First-principles data

ZnTe (P6422), +0.75% uniaxial strain along [0001]
functional: DFT (LDA)
remark: without LO-TO splitting
highest-frequency Γ mode without LO–TO splitting: 205 cm-1
lab value: unstrained ZnTe (F-43m): highest zone-centre phonon 176.8 cm⁻¹ (inelastic neutron scattering at room temperature)

LiScPb2O6 (R3, #146), +1.6% uniaxial strain along [11-20], other dimensions held
functional: DFT (PBEsol)
remark: without LO-TO splitting
highest-frequency Γ mode without LO–TO splitting: 558 cm-1

Mg2Cd3Te5 (I-4m2, #119), +0.8% uniaxial strain along [100]
functional: DFT (r2SCAN)
remark: without LO-TO splitting
highest-frequency Γ mode without LO–TO splitting: 276 cm-1

MoVSi2 (P2/m)
functional: PET-OMAD-S (machine-learned potential)
remark: without LO-TO splitting
highest-frequency Γ mode without LO–TO splitting: 411 cm-1